HSE06@PBE run on CaAl2Si2-type BaCd2As2 finished: calculated bandgap energy = 0.9 eV [measured: band gap 0.73 eV (powder, photoluminescence)]